[DFT (PBEsol)] ordered EuSe0.5Te0.5 in P4/mmm: formation energy = -1.85 eV per atom
[GFN1-xTB (tight binding)] AlP in P6_3/mmc, pressure: 2 GPa, input structure: P63/mmc: volume = 24.2 Å³ per atom
[PET-OMAD-S (machine-learned potential)] Ba4BiAs in Cmcm, +1.5% biaxial strain in the (100) plane: volume = 40.6 Å³ per atom
[DFT (PBE)] rock-salt YS: elastic constant C44 = 23.88 GPa, Poisson's ratio (Hill average) = 0.294, longitudinal speed of sound in a polycrystal = 5.708 km/s, transverse speed of sound in a polycrystal = 3.081 km/s, elastic Debye temperature = 370.9 K; vs observed: C44 30 GPa, Poisson's ratio 0.284 (single crystal, isotropic average of ultrasonic single-crystal elastic constants), longitudinal speed of sound 5.794 km/s (single crystal, isotropic average of ultrasonic single-crystal elastic constants), transverse speed of sound 3.18 km/s (from the elastic constants, on a single crystal), Debye temperature 370 K (from elastic constants, calculated from measured sound velocities, sound velocity)
[DFT (PBE)] cubic HgTe in F-43m, +1.6% [110] uniaxial strain, lateral dimensions fixed: energy relative to the unstrained cell = 1.572 meV/atom, uniaxial stress, positive in tension = 0.858 GPa
[DFT (PBEsol)] CdCo3O4 in Pm (remark: not the ground state): density = 6.131 g/cm³, mean distance to the nearest neighbour = 1.949 Å, lattice constant a = 5.352 Å, lattice constant b = 3.198 Å, lattice constant c = 5.591 Å, β of the conventional cell = 90.74 °
[PET-MAD-S 1.6 (machine-learned potential)] ordered ScTa0.5Nb0.5N2 in P3m1, at 7.5 GPa: volume = 10.5 Å³ per atom
[DFT (PBE)] SnGeSi4 in P3m1, -0.75% uniaxial strain along [1-100]: lowest optical phonon at the zone centre (negative if imaginary) = 59.72 cm⁻¹
[DFT-LDA] ordered Cd0.5Hg0.5Se in P3m1: lowest optical phonon at the zone centre (negative if imaginary) = 25.72 cm⁻¹
[r2SCAN meta-GGA] Fe3MnPtNi in P4mm, -1.5% (001) biaxial strain: magnetic moment = 2.06 μB per atom
[DFT (PBEsol)] VCr2Sn in Fm-3m (remark: doubtful): elastic Debye temperature = 437.3 K
[r2SCAN meta-GGA] FeBr2, two-dimensional crystal: work function = 5.28 eV
[DFT (PBE)] GaB2P3 in I-4m2: volume = 14.4 Å³ per atom
[optB86b-vdW] ZrPtS2Te2, two-dimensional crystal (remark: doubtful): work function = 4.63 eV
[DFT-LDA] cubic BSb: calculated smallest direct gap = 2.916 eV
[DFT-LDA] MnCo in Pm-3m, +3% (111) biaxial strain: volume = 11.2 Å³ per atom